DFT results

DFT-PBEsol gives ordered Si0.5Ge0.5 (Pmma) (+1.8% shear, axes [010] and [100]) a lowest optical phonon frequency at Γ (imaginary shown as negative) of 92.47 cm-1.
DFT-PBE gives NbP (P-6m2) a lowest optical phonon frequency at Γ (imaginary shown as negative) of 328.2 cm-1.
DFT (r2SCAN) gives HfZr2SiO8 (Amm2) a ΔEf of -3.37 eV per atom.
DFT-PBE gives Ta7Co6 (R-3m) a cell volume per atom of 14.3 A^3/atom.
PW91 predicts that SrAl2Ge2 (P-3m1) has a cell volume per atom of 23.5 A^3/atom.
GFN1-xTB (tight binding) gives Ga6As5Sb (Cm) a lowest optical phonon frequency at Γ (imaginary shown as negative) of 26.88 cm-1.
MACE-MPA-0 (machine-learned potential) predicts that Sr2HfTiO6 (P4/mcc) has a ΔEf of -3.41 eV per atom.
DFT-PBEsol predicts that Cd2HgZnS4 (P3m1) has a computed Eg (direct) of 0.579 eV.
When HfSiO4 (I41/amd) is measured, the formation enthalpy is -2050 kJ/mol (powder, 298 K, drop solution calorimetry). DFT-PBEsol predicts that HfSiO4 (P-3m1) (remark: doubtful: it includes the strain energy of another functional's geometry) has a ΔEf of -2.82 eV per atom.
DFT (LDA) gives Nb3Zr2N5 (R-3m) an electronic density of states near the Fermi level (within about 0.2 eV) of 0.402 states/eV per atom.
GLLB-SC predicts that GeSiO4 (C2) (+3% uniaxial strain along [001]) has an effective mass of electrons of 0.70 m₀.
rev-vdW-DF2 predicts that Mg4ZrSnO8 (P2/m) (biaxially strained by +1.5% in the (001) plane) has a computed Eg (direct) of 3.410 eV.
In experiments on NbN (δ, cubic, Fm-3m), the band gap is 0 eV (a metal, no gap). LAK predicts that delta′-NbN (P63/mmc) has a computed bandgap of 0.00 eV.
PET-OMAD-S (machine-learned potential) gives Ta5NbN6 (P-6) (+2.4% uniaxial strain along [11-20]) a strain-induced change in total energy of 7.497 meV per atom and a uniaxial normal stress (compression negative) of 9.060 GPa.
DFT-PBE predicts that NiAl7 (Cmmm) has a cell volume per atom of 15.5 A^3/atom.
DFT-PBE gives ordered AlAs0.5Sb0.5 (R3m) a ΔEf of -0.29 eV per atom.